DFT results

At the PBEsol level, t-hafnia shows a volume per atom of 11.0 Å³ per atom. When HfO2 (P21/c) is measured, the volume is 11.53 Å³/atom (diffraction).
At the PET-OMAD-S (machine-learned potential) level, InRh6Ir (P4/mmm, no. 123) shows a volume per atom of 14.2 Å³ per atom.
At the PET-MAD-S 1.6+D3(BJ) (machine-learned potential) level, C12H16Cl4N2O6Pt (P-1, no. 2) (at a pressure of 4 GPa) shows a volume per atom of 9.3 Å³ per atom. Experiment gives C12H16Cl4N2O6Pt (P-1) at ambient pressure a volume of 11.36 Å³/atom (173 K, diffraction).
According to PBEsol, CmS2 (P21/m) (+0.8% uniaxial strain along [001]) has a volume per atom of 19.6 Å³ per atom.
According to MACE-MPA-0 (machine-learned potential), Sr2Ti2O5 (Pmmm) has a volume per atom of 13.6 Å³ per atom.
At the HSE06 level, BiTlLiK (R3m, no. 160) shows a volume per atom of 34.2 Å³ per atom.
At the HSE06 level, FeLaSi (P4/nmm, no. 129) (-3% (100) biaxial strain) shows a volume per atom of 19.5 Å³ per atom.
According to r2SCAN+rVV10, C12H4I4Se2S4 (P-1, no. 2) (at a pressure of 8 GPa) has a volume per atom of 14.0 Å³ per atom.
According to PBEsol, Sc6O6SeS2 (P-31m, no. 162) has a volume per atom of 13.5 Å³ per atom.
At the PET-OMAD-S (machine-learned potential) level, CoHfGe (Pnma, no. 62) (uniaxial [010] strain of +1.5%) shows a volume per atom of 14.8 Å³ per atom.
At the PBEsol level, Y2CsF7 (Cmmm, no. 65) shows a volume per atom of 17.4 Å³ per atom.
At the SOGGA level, PbSnHgSe3 (P21/m) shows a volume per atom of 27.3 Å³ per atom.
According to r²SCAN, IrCoTa (Pmmm, no. 47) has a volume per atom of 14.0 Å³ per atom.
According to PBEsol, Cr8Re (I4/mmm, no. 139) has a volume per atom of 11.6 Å³ per atom.
At the vdW-DF2 level, Co6NiGe (P-6m2, no. 187) (+1.5% (0001) biaxial strain) shows a volume per atom of 12.2 Å³ per atom.
According to r²SCAN, LaCu2NaP2 (P-3m1, no. 164) has a volume per atom of 19.0 Å³ per atom.
According to PBEsol, NiScLiSi (F-43m, no. 216) has a volume per atom of 12.9 Å³ per atom.
At the optB88-vdW level, Be3N2 (P63/mmc) (+1.5% biaxial strain in the (0001) plane) shows a volume per atom of 7.0 Å³ per atom. Measurements on unstrained Be3N2 (Ia-3) find a volume of 6.75 Å³/atom (diffraction).
According to r²SCAN, AuSbTe (C2/m, no. 12) has a volume per atom of 28.9 Å³ per atom.
According to r²SCAN, V2Lu (P6/mmm, no. 191) has a volume per atom of 17.7 Å³ per atom.
At the r²SCAN level, Pb5Mg3S8 (R3m, no. 160) shows a volume per atom of 29.5 Å³ per atom.
According to GFN1-xTB (tight binding), Ti8Ge (I4/mmm, no. 139) (uniaxial [110] strain of +2%) has a volume per atom of 17.3 Å³ per atom.
At the MACE-MPA-0 (machine-learned potential) level, HfSeBr2 (R3m, no. 160) shows a volume per atom of 31.6 Å³ per atom.
At the vdW-DF3-opt1 level, Bi4TiZr3 (P3m1, no. 156) shows a volume per atom of 25.4 Å³ per atom.
According to PET-MAD-S 1.6 (machine-learned potential), NbTaIn2O8 (P2, no. 3) (-2.4% (010) biaxial strain) has a volume per atom of 11.8 Å³ per atom.
According to r²SCAN, Pb2Mg (Pnma, no. 62) has a volume per atom of 27.9 Å³ per atom.
According to PET-MAD-S 1.6 (machine-learned potential), Ni2Cu2LiLa (P-3m1, no. 164) (+1% (10-10) biaxial strain) has a volume per atom of 15.9 Å³ per atom.
At the r²SCAN level, CsVAs2Se7 (C2) shows a volume per atom of 31.5 Å³ per atom.
At the PET-OMat-S (machine-learned potential) level, Ni10Pd4CoFe (C2/m, no. 12) (uniaxial [010] strain of -0.5%) shows a volume per atom of 12.2 Å³ per atom.
At the HSE06 level, Sn4Si3Ge (P3m1, no. 156) shows a volume per atom of 27.3 Å³ per atom.
At the optB88-vdW level, AuCs2H5 (I4mm, no. 107) shows a volume per atom of 22.2 Å³ per atom.
At the PBEsol level, Rh2RuHf3 (P4/mmm, no. 123) (at a pressure of 4 GPa) shows a volume per atom of 16.4 Å³ per atom.